{"formula": "Rh2BaB2", "sg": "I4/mmm, No. 139", "xc": "MACE-MPA-0 (machine-learned potential)", "mean atomic volume [Å^3/atom]": 18, "expt.": "volume 17.24 Å³/atom (diffraction)"}
{"formula": "GeSi6C", "sg": "P3m1, No. 156", "case": "+0.5% biaxial strain in the (0001) plane", "xc": "PET-MAD-S 1.6 (machine-learned potential)", "mean atomic volume [Å^3/atom]": 18}
{"formula": "RhIr2Ta3Zr6", "sg": "Cmmm, No. 65", "xc": "BEEF-vdW", "mean atomic volume [Å^3/atom]": 19}
{"formula": "ordered Zr0.5Hf0.5Ru", "sg": "Fm-3m, No. 225", "xc": "AM05", "mean atomic volume [Å^3/atom]": 17}
{"formula": "ordered Ga0.375Al0.625", "sg": "Cmmm, No. 65", "xc": "SCAN", "mean atomic volume [Å^3/atom]": 17}
{"formula": "GaAgV2", "sg": "P4/mmm, No. 123", "xc": "DFT-PBEsol", "mean atomic volume [Å^3/atom]": 14}
{"formula": "MnTa3", "sg": "P4/mmm, No. 123", "xc": "DFT-r2SCAN", "mean atomic volume [Å^3/atom]": 16}
{"formula": "TiCu2As2", "sg": "P-3m1, No. 164", "xc": "MACE-MPA-0 (machine-learned potential)", "mean atomic volume [Å^3/atom]": 16}
{"formula": "Y2O2Se", "sg": "P-3m1, No. 164", "xc": "DFT-PBEsol", "mean atomic volume [Å^3/atom]": 17}
{"formula": "Pt2Mo-type Ni2Mo", "case": "-3% biaxial strain in the (001) plane", "xc": "PET-OMAD-S (machine-learned potential)", "mean atomic volume [Å^3/atom]": 11}
{"formula": "W2BiAgO8", "sg": "P-1, No. 2", "xc": "DFT-HSE06", "mean atomic volume [Å^3/atom]": 14}
{"formula": "Rh2RuCuTi8", "sg": "I4/mmm, No. 139", "xc": "PET-MAD-S 1.6 (machine-learned potential)", "mean atomic volume [Å^3/atom]": 15}